{"formula": "ZrNi2Cu", "sg": "P4/mmm", "case": "on the lattice of TiNi2Cu", "xc": "DFT (LDA)", "electronic DOS in a window of about ±0.2 eV centered on the Fermi energy [states/eV per atom]": 0.394, "mean magnitude of the group velocity on the Fermi surface [10⁵ m/s]": 3.932}
{"formula": "tetragonal CaSbSr", "sg": "I4/mmm, tetragonal", "case": "pressurized to 2 GPa", "xc": "BEEF-vdW", "calculated VBM–CBM gap [eV]": 0.17}
{"formula": "monoclinic MgS₄V₂", "sg": "C2/m, monoclinic", "xc": "DFT (r2SCAN)", "remark": "doubtful: a missing or small moment may come from starting with too little spin, or none", "E_f [eV/atom]": -1.26}
{"formula": "Cd2GeO4", "sg": "C2/m", "case": "on the lattice of Cd2HfO4", "xc": "MVS", "calculated VBM–CBM gap [eV]": 0.81, "experiment": "unstrained Cd2GeO4 (Pnma): band gap 3.15 eV (powder, photoelectrolysis spectra)"}
{"formula": "cubic Au₂Sr", "sg": "Fd3̄m, cubic", "xc": "LDA (VWN)", "electronic DOS in a window of about ±0.2 eV centered on the Fermi energy [states/eV per atom]": 0.670}
{"formula": "triclinic S₈Ti₃Zr", "sg": "P1, triclinic", "xc": "PET-OMAD-S (machine-learned potential)", "E_f [eV/atom]": -1.33}
{"formula": "orthorhombic Cu₃NbRu₃Ta₂Ti₃", "sg": "Cmm2, orthorhombic", "xc": "r²SCAN+rVV10", "electronic DOS in a window of about ±0.4 eV centered on the Fermi energy [states/eV per atom]": 0.625}
{"formula": "Ag2HgSiSSe3", "sg": "Cm", "xc": "BEEF-vdW", "volume per atom [Å3/atom]": 26.4}